DFT results

Crystal  Symmetry  System  Theory  Remark  Result  experiment
ordered Ta0.5Nb0.5W0.5Mo0.5  No. 215  -  rev-vdW-DF2  doubtful: it includes the strain energy of another functional's geometry  ΔE vs. F-43m order -1.954 meV per atom  -
OsPd8  I4/mmm  -  DFT-HSE06  -  electronic DOS in a window of about ±0.2 eV centered on the Fermi energy 0.571 states/eV per atom; spin polarization ratio near the Fermi energy -56.02 %; maximum local spin moment 2.616 μ_B  -
Ba2CuSi2O7  No. 113  at 6 GPa  DFT-HSE06  -  computed E_gap 3.65 eV  -
Be2Cd3S4Te  No. 160  -  PET-OMat-S (machine-learned potential)  -  G_Hill 19.26 GPa; E_VRH 51.87 GPa; C11 76.30 GPa; C12 45.09 GPa; C13 37.70 GPa; C33 118.6 GPa  -
Co5Pd2  Immm  spins ferromagnetic  GAM  doubtful: it includes the strain energy of another functional's geometry  enthalpy of formation 0.08 eV/atom  -
AgIn5  P4/mmm  -  DFT-HSE06  -  computed E_gap 0.00 eV  -
WPtGe  No. 62  -  DFT-PBEsol  -  Debye temperature ΘD from the average sound velocity 275.2 K  -
MnIrNiAl  No. 47  -  DFT (LDA)  -  magnetocrystalline anisotropy energy (MAE, easy axis positive) -0.884 meV per atom; K_MCA (> 0 for an easy axis) -11.45 MJ/m³; orbital magnetic moment of the most magnetic element 0.034 μ_B; Voigt-Reuss-Hill Poisson ratio ν_VRH 0.333; aggregate compressional wave velocity VP 5.496 km/s; transverse wave speed cT in a polycrystalline solid 2.748 km/s  -
RbKSe5  Cm  -  DFT-HSE06  -  computed E_gap 1.37 eV  -
ScHfPb  No. 129  -  DFT-HSE06  -  computed E_gap 0.00 eV  -
Mg2IrZnO6  R3  -  MACE-MPA-0 (machine-learned potential)  without LO-TO splitting  highest Γ-point phonon frequency 622 1/cm  -
Cr4Ru  No. 87  -2% (100) biaxial strain  MACE-MPA-0 (machine-learned potential)  -  strain energy Es 11.58 meV per atom; average in-plane stress (tensile positive) -7.625 GPa  -
Ir5Ni4  No. 139  -  OFR2  -  net magnetization 0.36 μ_B/atom  -
Rh3Pt2Ni  No. 12  -  DFT-r2SCAN  -  enthalpy of formation -0.02 eV/atom  -
KVSe2  No. 194  using the KNbSe2 cell parameters  DFT-PBEsol  -  G_Hill 33.19 GPa; E_VRH 79.83 GPa; C11 90.07 GPa; C12 27.64 GPa; C13 15.01 GPa  -
Nb4ZnC2As  No. 187  -  DFT-r2SCAN  -  electronic DOS in a window of about ±0.2 eV centered on the Fermi energy 0.339 states/eV per atom  -
Sr3Zn4Si2  C2/m  -  OFR2  -  computed E_gap 0.00 eV  -
MgZnO2  P3m1  -  DFT-PBEsol  -  computed lowest direct band-gap energy E_dir 1.692 eV  MgZnO2 (alloy, P63mc): band gap 4.5 eV (film)
vanadium disulfide  No. 205  parallel spin alignment  DFT-r2SCAN  -  maximum local spin moment 2.280 μ_B  -
MgGaAlS3Se  No. 8  -  DFT-HSE06  -  V/N 23.0 Å³/atom  -
CAsF5N2OTe2  No. 14  -  N12  doubtful: it includes the strain energy of another functional's geometry  enthalpy of formation -1.03 eV/atom  -
ordered Sn0.6Si0.4  No. 166  at 1.5 GPa  DFT-r2SCAN  -  electronic DOS in a window of about ±0.2 eV centered on the Fermi energy 0.029 states/eV per atom  -
ordered In0.125Ga0.875Se0.625S0.375  No. 156  -4.5% (0001) biaxial strain  HSE12s  -  computed E_gap 2.33 eV  -
LiSb3O4Br2  No. 38  -  B1WC  -  V/N 16.8 Å³/atom  -